Q: What does PBEsol give for tin monotelluride (SnTe) [Fm3̄m, #225] (on the lattice of GeTe) (remark: doubtful)?
A: The D(E) averaged from about 0.2 eV below to about 0.2 eV above E_F is 0.113 states/eV per atom.

Task: estimate the PBE result for NbTaCSi [P4/mmm, #123] (on the lattice of HfTaCSi).
Answer: D(E) averaged from about 0.2 eV below to about 0.2 eV above E_F 0.551 states/eV per atom and average electron speed at the Fermi level 5.724 10⁵ m/s

Q: What does PBEsol give for FePt2Ni [P4/mmm]?
A: The D(E) averaged from about 0.2 eV below to about 0.2 eV above E_F is 0.866 states/eV per atom, the average electron speed at the Fermi level is 3.405 10⁵ m/s, the spin polarisation near the Fermi level is -54.47 %, the maximum local spin moment is 3.107 μB, the directionally averaged bare plasma frequency is 6.054 eV and the Drude ħω_p (ab-plane component) is 6.184 eV.

Task: estimate the PBE result for Ag₂PdPbO₄ (silver palladium lead oxide) [I4̄m2, #119].
Answer: D(E) averaged from about 0.2 eV below to about 0.2 eV above E_F 0.455 states/eV per atom

Task: estimate the PBE result for indium (In) [Fm3̄m, #225].
Answer: D(E) averaged from about 0.2 eV below to about 0.2 eV above E_F 0.482 states/eV per atom, G_VRH 2.72 GPa, E_VRH 7.97 GPa, c11 36.90 GPa, c12 36.56 GPa and c44 8.27 GPa
In experiments on In (A6, I4/mmm), the Young's modulus is 10.6 GPa. In experiments on In (face-centred tetragonal, I4/mmm), the shear modulus is 3.73 GPa.

Q: What does r2SCAN give for β-cobalt aluminide?
A: The D(E) averaged from about 0.2 eV below to about 0.2 eV above E_F is 0.344 states/eV per atom, the average electron speed at the Fermi level is 2.960 10⁵ m/s, the G_VRH is 133.6 GPa, the E_VRH is 327.4 GPa, the c11 is 330.9 GPa and the c12 is 132.7 GPa.
In the lab, it shows a Young's modulus of 294 GPa (B2).

Task: estimate the PBEsol result for Ta₅Nb intermetallic [P2/m, #10] (+1% biaxial strain in the (001) plane).
Answer: D(E) averaged from about 0.2 eV below to about 0.2 eV above E_F 1.323 states/eV per atom, strain energy per atom 3.053 meV atom⁻¹ and mean in-plane normal stress in the tension-positive convention 2.620 GPa

Task: estimate the r²SCAN+rVV10 result for PtReS₄ (platinum rhenium sulfide) [P2/m, #10] (at 1 GPa).
Answer: D(E) averaged from about 0.2 eV below to about 0.2 eV above E_F 0.508 states/eV per atom

Q: What does PBE give for PbFe₂HfO₆ (lead iron hafnium oxide) [R32, #155] (remark: not the ground state)?
A: The D(E) averaged from about 0.2 eV below to about 0.2 eV above E_F is 0.590 states/eV per atom, the spin polarisation near the Fermi level is -42.08 % and the maximum local spin moment is 2.953 μB.

Q: What does LDA give for MoReS₄ (molybdenum rhenium sulfide) [P6̄m2, #187]?
A: The D(E) averaged from about 0.2 eV below to about 0.2 eV above E_F is 0.594 states/eV per atom and the maximum local spin moment is 0.000 μB.

Q: What does PBE give for W₃Mo₂ intermetallic [I4/mmm, #139]?
A: The D(E) averaged from about 0.2 eV below to about 0.2 eV above E_F is 0.520 states/eV per atom.

Q: What does vdW-DF-C09 give for Hf₂Zr₂C₃N [R3̄m, #166]?
A: The D(E) averaged from about 0.2 eV below to about 0.2 eV above E_F is 0.148 states/eV per atom.

Q: What does r²SCAN+rVV10 give for hafnium ditelluride (HfTe₂) [P3̄m1, #164]?
A: The D(E) averaged from about 0.2 eV below to about 0.2 eV above E_F is 0.148 states/eV per atom.

Task: estimate the SCAN result for L10 iron palladium (at 1.5 GPa).
Answer: D(E) averaged from about 0.2 eV below to about 0.2 eV above E_F 0.609 states/eV per atom, average electron speed at the Fermi level 5.102 10⁵ m/s, spin polarisation near the Fermi level -59.19 % and maximum local spin moment 3.222 μB
Experiment gives FePd (P4/mmm) at ambient pressure an ordered moment of 3.01 μB (for Fe, extrapolated from room temperature to 0 K, by neutron diffraction).

Q: What does PBE give for HfMoO₄F₂ [Pmmm, #47]?
A: The D(E) averaged from about 0.2 eV below to about 0.2 eV above E_F is 0.244 states/eV per atom.

Q: What does PBE+D3(BJ) give for TaPtAs2Br2 [Pm] (+1% uniaxial strain along [010], other dimensions held)?
A: The D(E) averaged from about 0.2 eV below to about 0.2 eV above E_F is 0.384 states/eV per atom.

Q: What does r2SCAN give for Heusler TmAu₂In?
A: The D(E) averaged from about 0.2 eV below to about 0.2 eV above E_F is 2.313 states/eV per atom, the average electron speed at the Fermi level is 1.923 10⁵ m/s, the spin polarisation near the Fermi level is -81.29 % and the maximum local spin moment is 1.566 μB.

Q: What does PBEsol give for Co3Pt2Pd3 [P4mm] (on the lattice of Co3Pt2Ni3)?
A: The D(E) averaged from about 0.2 eV below to about 0.2 eV above E_F is 1.014 states/eV per atom, the spin polarisation near the Fermi level is -23.39 % and the maximum local spin moment is 1.709 μB.

Q: What does PBEsol give for CrNiTe₂ (chromium nickel telluride) [P3̄m1, #164] (-1.5% uniaxial strain along [11-20])?
A: The D(E) averaged from about 0.2 eV below to about 0.2 eV above E_F is 0.634 states/eV per atom, the average electron speed at the Fermi level is 3.925 10⁵ m/s, the spin polarisation near the Fermi level is 35.82 %, the maximum local spin moment is 2.797 μB, the strain energy per atom is 1.115 meV atom⁻¹ and the applied uniaxial stress (σ > 0 for tension) is -1.299 GPa.

Task: estimate the AM05 result for indium(I) oxide (In₂O) [Pn3̄m, #224].
Answer: D(E) averaged from about 0.2 eV below to about 0.2 eV above E_F 0.512 states/eV per atom

Q: What does r2SCAN give for AgCuIn intermetallic [I4mm, #107]?
A: The D(E) averaged from about 0.2 eV below to about 0.2 eV above E_F is 0.234 states/eV per atom and the average electron speed at the Fermi level is 12.63 10⁵ m/s.

Task: estimate the PBE result for HfTaN₂ (hafnium tantalum nitride) [P6̄m2, #187] (+1.5% uniaxial strain along [0001], other dimensions held).
Answer: D(E) averaged from about 0.2 eV below to about 0.2 eV above E_F 0.309 states/eV per atom, average electron speed at the Fermi level 4.968 10⁵ m/s, strain energy per atom 4.312 meV atom⁻¹ and applied uniaxial stress (σ > 0 for tension) 8.579 GPa

Q: What does GFN1-xTB (tight binding) give for SnSi₄Ge₅ [R3m, #160] (-1.5% biaxial strain in the (10-10) plane)?
A: The D(E) averaged from about 0.2 eV below to about 0.2 eV above E_F is 0.054 states/eV per atom, the strain energy per atom is 4.464 meV atom⁻¹ and the mean in-plane normal stress in the tension-positive convention is -1.971 GPa.

Q: What does LDA give for Cr₂Fe₂C (chromium iron carbide) [P4/mmm, #123] (remark: doubtful: the average over energy may be far from the value at the Fermi level itself, and can even change the other way)?
A: The D(E) averaged from about 0.2 eV below to about 0.2 eV above E_F is 0.898 states/eV per atom.

Q: What does r2SCAN give for VNbN (vanadium niobium nitride) [P3m1, #156]?
A: The D(E) averaged from about 0.2 eV below to about 0.2 eV above E_F is 0.473 states/eV per atom and the average electron speed at the Fermi level is 4.727 10⁵ m/s.

Q: What does PBE give for MoAg intermetallic [Pmma, #51]?
A: The D(E) averaged from about 0.2 eV below to about 0.2 eV above E_F is 0.845 states/eV per atom and the average electron speed at the Fermi level is 3.731 10⁵ m/s.

Task: estimate the LDA result for Fe₂Co intermetallic [R32, #155] (-2.25% biaxial strain in the (0001) plane, other dimensions held).
Answer: D(E) averaged from about 0.2 eV below to about 0.2 eV above E_F 1.317 states/eV per atom

Q: What does PBEsol give for KScPb2O6 [Amm2] (remark: doubtful)?
A: The D(E) averaged from about 0.2 eV below to about 0.2 eV above E_F is 0.098 states/eV per atom.

Task: estimate the PBEsol result for NaAuCl2 [Amm2] (at 3 GPa).
Answer: D(E) averaged from about 0.2 eV below to about 0.2 eV above E_F 0.076 states/eV per atom

Task: estimate the PBEsol result for TaRhCo2 [P4/mmm].
Answer: D(E) averaged from about 0.2 eV below to about 0.2 eV above E_F 0.842 states/eV per atom and average electron speed at the Fermi level 3.099 10⁵ m/s

Q: What does LDA give for WVAs₂Cl₂ [P6̄m2, #187]?
A: The D(E) averaged from about 0.2 eV below to about 0.2 eV above E_F is 0.617 states/eV per atom.

Q: What does PBEsol give for Fe2PdNi [P3m1]?
A: The D(E) averaged from about 0.2 eV below to about 0.2 eV above E_F is 0.973 states/eV per atom, the average electron speed at the Fermi level is 2.943 10⁵ m/s, the spin polarisation near the Fermi level is -61.87 % and the maximum local spin moment is 2.684 μB.